[PBEsol] TiGa12 (Im-3): lowest Γ-point phonon frequency excluding acoustic modes (imaginary reported as negative) = 66.70 cm^-1
[SevenNet-l3i5 (machine-learned potential)] In4Ga3As6Sb (R3m): C44 = 20.03 GPa, Voigt-Reuss-Hill Poisson ratio ν_VRH = 0.298, empirically predicted hardness HV = 3.324 GPa, longitudinal acoustic velocity (polycrystalline average) = 3.814 km/s, polycrystalline shear wave velocity = 2.046 km/s, ΘD (elastic) = 224.1 K
[HSE06] Pb2Cd3SnSe6 (P3m1): strong-absorption onset (α = 10 μm⁻¹) = 1.498 eV, reflectance at 589 nm = 45.44 %, index of refraction n for 589 nm light = 4.676, extinction coefficient κ (λ = 589 nm) = 1.436, index of refraction n for 193 nm light = 1.103, extinction coefficient κ (λ = 193 nm) = 1.576
[r2SCAN] Cu2PtNiAl4 (Imma): V/N = 13.0 Å³ per atom
[r2SCAN+D3(BJ)-ATM] C14H16Cl2N2O6 (P-1), under 4 GPa: V/N = 8.0 Å³ per atom; vs experiment: C14H16Cl2N2O6 (P-1) at ambient pressure: volume = 9.91 Å³/atom (180 K, diffraction)
[PBEsol] Al7P2As2Sb3 (R3m): computed band gap = 0.36 eV
[PBEsol+DMFT] VTaO4 (P2/c): computed band gap = 0.97 eV
[PBEsol+D3(BJ)] Zn2AlNSe2 (Cmc2_1): formation energy from the elements = -0.73 eV/atom
[HSE06] Na2InGaTe4 (Pmm2): ρ = 4.244 g/cm3, mean NN distance = 2.784 Å
[PBEsol+SOC] Sc5MnPd4 (P4/mmm), alternating spin-up and spin-down (110) planes (remark: doubtful): largest single-site spin moment (m_max) = 0.769 μ_B, E − EFM (FM-initialized reference) = 79.40 meV per Mn atom
[r2SCAN+D3(BJ)] CH4As2O (P-42_1m), under 3 GPa: mh* (harmonic average over directions) = 1.282 m₀
[HSE06+BSE] BaSrSb2O6 (Cm): optical transition energy (median) = 5.707 eV